With DFT-r2SCAN, we obtain for a V_Br^{×} center in rock-salt RbBr (neutral charge state, unpaired electrons: 1) (remark: this method missed its lab check) an E_form vs. ½ Br2(g) of 4.46 eV. With r2SCAN with HSE06 band edges, we obtain for a Cr_Zr center in c-Zr3N4 a 0–0 transition energy for electron capture starting from charge state 0 of 1.00 eV, a Franck-Condon shift dFC for capture of an electron by a center of charge 0 of 0.48 eV, a mean energy of the phonons coupled to electron capture by a center of charge 0 of 57 meV, a S (Huang–Rhys, lower bound) for e⁻ capture at q = 0 of 8.3, a classical ΔEb for nonradiative electron capture at charge 0 of 0.14 eV and a luminescence peak if a centre of charge 0 captures an electron radiatively of 0.52 eV. With DFT-r2SCAN, we obtain for tetragonal PdGa5 (101) (I4/mcm, No. 140) (top layer a half layer of Ga, then Ga) a surface energy per unit area of 0.8 J/m². Calculations on interstitial H in InAl7N8 (Cm) (in the growth that favours it most) with r2SCAN with HSE06 band edges yield a defect formation energy of the +1 charge state for EF at the valence band edge of -0.91 eV and a defect formation energy of the -1 charge state for EF at the valence band edge of 5.53 eV. With r2SCAN+rVV10 with HSE06 band edges, we obtain for an Al_Mg center in zinc-blende MgTe (at the chemical potential limit most favorable to the defect) a defect formation energy of the +1 charge state for EF at the valence band edge of -1.42 eV and a defect formation energy of the -1 charge state for EF at the valence band edge of 4.03 eV. Calculations on the (11-20) surface of Bi2NiTiO6 (R3) (ending in half a plane of O over O, from the bulk band edges) with r2SCAN+U yield an E_vac − E_VBM of 5.9 eV. With DFT-r2SCAN, we obtain for tetragonal Y2Au2In (100) (P4/mbm, No. 127) (top layer In, then Au and, on the other side, top layer Au, then Y) a mean surface energy γ of 1.21 J/m² and a half the trace of the mean surface stress tensor (tensile positive) of 1.6 N/m. With DFT-r2SCAN, we obtain for tetragonal ordered Ta0.25Nb0.75Ru (001) (P4/mmm, No. 123) (top layer Ru, then Nb and, on the other side, top layer Nb, then Ru and Ta) a mean surface energy γ of 2.78 J/m² and a half the trace of the mean surface stress tensor (tensile positive) of 1.6 N/m. Calculations on trigonal BaMg2P2 (10-11) (P-3m1, No. 164) (top layer Mg, then P, from the bulk band edges) with DFT-HSE06 yield an electron affinity of 2.1 eV. With DFT-r2SCAN, we obtain for the (100) surface of Pd2ZrSn (Fm-3m) (ending in ZrSn over 2 Pd) a workfunction of 3.6 eV. With r2SCAN with HSE06 band edges, we obtain for a Li_Zn center in orthorhombic ZnBe2S3 (Fdd2, No. 43) (remark: further charges may be stable) a number of singly occupied orbitals in the 0 charge state of 1 and a number of singly occupied orbitals in the -1 charge state of 0.00. With r2SCAN+rVV10 with HSE06 band edges, we obtain for a Mg_In center in triclinic ZnIn2TeSe3 (P1, No. 1) (1a position with (x, y, z) = (0.49, 0.52, 0.0)) (remark: further charges may be stable) a number of singly occupied orbitals in the 0 charge state of 1 and a number of singly occupied orbitals in the -1 charge state of 0.00. Calculations on defect chalcopyrite MnGa2Se4 (100) (top layer a half layer of Se, then MnGa2, from the bulk band edges) with DFT-r2SCAN yield an E_vac − E_VBM of 6.6 eV. Calculations on W_i diffusion in α-quartz GeO2 (2+ charge state) with DFT-r2SCAN (remark: r2SCAN's barrier changed by +0.51 eV from the smaller supercell to the larger, so it may not be converged in the cell's size; In r2SCAN a form with the displaced host atom further from the guest, or the host further rearranged, lies up to 0.1 eV below the lowest compact form; this method missed its lab check) yield a migration energy Em parallel to [0 0 1] of 1.77 eV. With DFT-HSE06, we obtain for a Ge_As center in zinc-blende AlAs an ε(1+/0) − Ev of 0.13 eV, an Ec − ε(1+/0) of 1.96 eV, an ε(0/1-) − Ev of 0.52 eV and an Ec − ε(0/1-) of 1.58 eV. Calculations on trigonal ordered Ba0.5Sr0.5AgP (10-12) (P-3m1, No. 164) (top layer P, then Ag) with r2SCAN+rVV10 yield an outward relaxation of surface P atoms relative to the slab center of -0.23 Å. With r2SCAN+rVV10, we obtain for rhombohedral Pu2TeCl2 (R-3m, No. 166) a net spin moment of 0.0 μ_B/atom. Calculations on B on Si's site next to Mg on Si's site in alpha-quartz SiO2 (P3221) with PBE0 (remark: B_Si–Mg_Si(-3) may not be converged) yield an ε(2-/3-) − Ev of 5.60 eV. Calculations on half-Heusler YPdSb (111) (top layer Sb, then Pd, from the bulk band edges) with DFT-HSE06 yield an E_vac − E_VBM of 5.0 eV. Calculations on hexagonal Al2(SeO3)3 (10-10) (P63/m, No. 176) (top layer O, then Se and 2 O, from the bulk band edges) with DFT-HSE06 yield an electron affinity of 2.6 eV. With r2SCAN+U, we obtain for triclinic MgVF6 (011) (P-1, No. 2) (top layer F, then 2 F) a mean surface energy γ of 0.39 J/m², an occupied surface-state energy relative to the VBM of 0.38 eV and a half the trace of the mean surface stress tensor (tensile positive) of 0.2 N/m. With DFT-r2SCAN, we obtain for triclinic Na2H4Te2O7 (101) (P-1, No. 2) (top layer TeO, then O) a calculated E_gap at the surface of 4.17 eV. With DFT-r2SCAN, we obtain for the (Ga_Si + P_Si) complex in zinc-blende Si0.5Ge0.5 (F-43m, No. 216) (modeled as an ordered alloy) (remark: Ga_Si–P_Si(0) can rearrange into a lower defect; P_Si(+1) can rearrange into a lower defect) a binding energy of the complex ((Ga_Si–P_Si)^{×} from Ga_Si′ + P_Si^{•}, energy cost of separating the pair) of 0.30 eV. With DFT-r2SCAN, we obtain for a V_Cu^{×} center in tetragonal Cu4SiP8 (I41/a, No. 88) (Cu-rich chemical potentials) an E_f of 1.0 eV. With r2SCAN with HSE06 band edges, we obtain for a Tb_Li center in monoclinic LiGaW2O8 (P2/c, No. 13) an unpaired electron count excluding 4f shells at charge +2 of 0.00, an unpaired electron count excluding 4f shells at charge +1 of 1 and an unpaired electron count excluding 4f shells at charge 0 of 2. Calculations on the (001) surface of CaPt3P (P4/nmm) (ending in Pt over 2 Ca and, on the other side, ending in P over 4 Pt) with DFT-r2SCAN yield a mean surface energy γ of 1.45 J/m² and a half the trace of the mean surface stress tensor (tensile positive) of 1.2 N/m. With r2SCAN+rVV10, we obtain for monoclinic Pa2N3Cl (C2/m, No. 12) a shortest Pa–N bond length of 2.18 Å and a shortest Pa–Cl bond length of 2.92 Å. Calculations on an O_N center in cubic WN2 (Fd-3m, No. 227) (at the chemical potentials of the host's decomposition phases) with r2SCAN with HSE06 band edges (remark: further charges may be stable) yield a defect formation energy of the +1 charge state for EF at the valence band edge of -1.31 eV and a defect formation energy of the 0 charge state for EF at the valence band edge of 0.06 eV. With r2SCAN with HSE06 band edges, we obtain for interstitial H in In2MoO6 (P42/mnm) (remark: further charges may be stable; Its formation energy is below zero at every Fermi level, so either the crystal takes up this defect in bulk, or a competing phase that would limit it isn't listed) a spectral width of the emission at T = 300 K (h⁺ capture, initial q = 0) of 0.53 eV. Calculations on a Si_Al center in orthorhombic Al4SnO7 (Pmn21, No. 31) (Wyckoff position 4b at (0.12, 0.17, 0), most favourable chemical potential limit for the defect) with r2SCAN with HSE06 band edges yield an energy of defect formation with the Fermi level at the gap centre of 0.36 eV. With DFT-r2SCAN, we obtain for chalcopyrite ZnSnN2 (001) (I-42d, No. 122) (top layer Sn (out of ZnSn), then 2 N) a workfunction of 5.2 eV. Experiment gives ZnSnN2 (Pna21) a work function of 4.04 eV (film, (001) face, UPS). Calculations on hexagonal CaCuAs (0001) (P63/mmc, No. 194) (top layer a half layer of Ca, then CuAs, from the bulk band edges) with DFT-HSE06 (remark: The ionisation energy lies outside the usual range, so it may be wrong) yield an E_vac − E_VBM of 1.4 eV.